Calculated properties

MACE-MPA-0 (machine-learned potential) run on GeSi3O8 [P312, trigonal], P312 ordering, 38% unlike pairs finished: ΔE vs. P3 order = -0.589 meV per atom
DFT (PBEsol) run on Cu2SnS3 [Cc] finished: mean atomic volume = 19.6 A^3/atom; vs measured: volume = 20.11 Å³/atom (diffraction)
optB88-vdW run on CsCl-type MgAg finished: ΔHf = -0.27 eV/atom; vs measured: formation enthalpy = -9.2 kcal/mol (298 K)
rev-vdW-DF2 run on WMoTe4 [P3m1, trigonal] finished: ΔHf = -0.15 eV/atom